First-principles data

- C2H6N4Se2 (space group P21/c): LDA effective mass of electrons 3.44 m_e
- InGaAl8As4P6 (space group No. 6), -1.5% biaxial strain parallel to (001): TASK reciprocal of the direction-averaged inverse hole effective mass 0.372 m_e
- LaGaAsBi (space group No. 20): r2SCAN average DOS within approximately ±0.2 eV of the Fermi level 0.076 states/eV per atom
- ZnV2O6 (space group No. 5), under uniaxial strain of -3% in the [100] direction: PET-OMat-S (machine-learned potential) volume per atom 14 A^3/atom; vs experiment: unstrained ZnV2O6 (C2): volume 11.07 Å³/atom (diffraction)
- Zr2PtS6 (space group No. 162), (0001)-plane biaxial strain: +2%, cell clamped out of plane: HSE06+D3 calculated minimum direct energy gap 2.301 eV, median optical transition energy E_med 4.994 eV, elastic strain energy 6.712 meV per atom, half-trace of the in-plane stress tensor (compression negative) 2.462 GPa
- C4H10N12O8 (space group No. 15): r2SCAN+D3(BJ) calculated energy band gap 3.4 eV
- Sc2FeAg (space group No. 123): PBEsol+DMFT largest long-lived d-shell local moment in the paramagnetic state 0.138 Bohr magnetons, largest instantaneous d-shell magnetic moment 1.658 Bohr magnetons, effective mass enhancement 1.106
- CuGaTeS (space group No. 9), +2% biaxial strain parallel to (001): B3PW91 calculated energy band gap 1.8 eV
- LiCu3ZrTe4 (space group No. 215), [001], [110] shear strain component = +3.6%: r2SCAN-L median optical transition energy E_med 3.960 eV
- cubic Mn3Ga (space group Fm-3m): SevenNet-l3i5 (machine-learned potential) volume per atom 12 A^3/atom
- Au2Al3 (space group No. 164): PET-OMAD-S (machine-learned potential) minimum optical phonon frequency ω_min at the Γ point (imaginary modes negative) 33.97 cm-1
- HfTi4S10 (space group No. 164), (0001)-plane biaxial strain: +3%, cell clamped out of plane: r2SCAN+D3(BJ) elastic strain energy 18.41 meV per atom, half-trace of the in-plane stress tensor (compression negative) 4.990 GPa
- Ag2CoSnS4 (space group No. 82): mBEEF effective mass of electrons 0.57 m_e
- Pt3Fe3Cu2 (space group No. 65): HSE12s magnetic moment per atom 1.4 μB/atom
- CeNbO4 (space group C2/c): PBEsol magnetic moment per atom 0.2 μB/atom
- Au7Pb (space group No. 225): HSE06 calculated energy band gap 0.0 eV
- TiTaMoIr (space group No. 216): PET-OMat-S (machine-learned potential) Hill shear modulus 106.9 GPa, Hill-averaged Young's modulus 276.9 GPa, second-order elastic constant C11 400.9 GPa, second-order elastic constant C12 137.4 GPa, second-order elastic constant C44 92.89 GPa, Poisson's ratio (Voigt–Reuss–Hill average) 0.295
- Pt3S2Se2Te2 (space group No. 156), under uniaxial strain of +1.5% in the [11-20] direction: r2SCAN+rVV10 volume per atom 21 A^3/atom
- K3BiAs6Se12 (space group No. 147): HSE06 enthalpy of formation -0.5 eV/atom
- FeO4 (space group No. 15), at a pressure of 1.5 GPa: ωB97X calculated minimum direct energy gap 6.662 eV, median optical transition energy E_med 9.376 eV
- YScC3N6 (space group No. 8): PBE0 calculated energy band gap 4.0 eV
- PuCo2 (space group Fd-3m): r2SCAN magnetic moment per atom 2.1 μB/atom
- MnN (space group No. 139), +1% biaxial strain parallel to (001): TM volume per atom 9 A^3/atom
- TlTaF6 (space group No. 148): HSE06 (remark: doubtful: it relaxed to a cell whose proportions differ from the given one's by over 8%) effective mass of electrons 2.75 m_e
- Mn2Se3 (space group No. 167): PBEsol enthalpy of formation -0.4 eV/atom
- CsCrSb2S7 (space group No. 5): HISS calculated energy band gap 3.0 eV
- Ca2Sc2O5 (space group No. 123): mBEEF (remark: doubtful) reciprocal of the direction-averaged inverse hole effective mass 1.250 m_e
- C20H16Br4FeS8Se8 (space group P-1), -2.4% biaxial strain in the (010) plane: r2SCAN+D3(BJ) average DOS within approximately ±0.4 eV of the Fermi level 0.108 states/eV per atom, spin polarization around the Fermi energy -37.46 %, highest spin moment of any atom 3.793 Bohr magnetons, elastic strain energy 1.362 meV per atom, half-trace of the in-plane stress tensor (compression negative) -0.592 GPa
- Fe3CuN (space group Pm-3m): PET-OMat-S (machine-learned potential) bulk modulus K 98 GPa
- Chevrel-phase UMo6S8: PET-OMat-S (machine-learned potential) bulk modulus K 89 GPa
- InGaAl10N10As2 (space group No. 1): PBEsol average DOS within approximately ±0.4 eV of the Fermi level 0.059 states/eV per atom
- Sr3Ge2O7 (space group No. 139), under uniaxial strain of -1.5% in the [110] direction: HSE06 calculated energy band gap 3.4 eV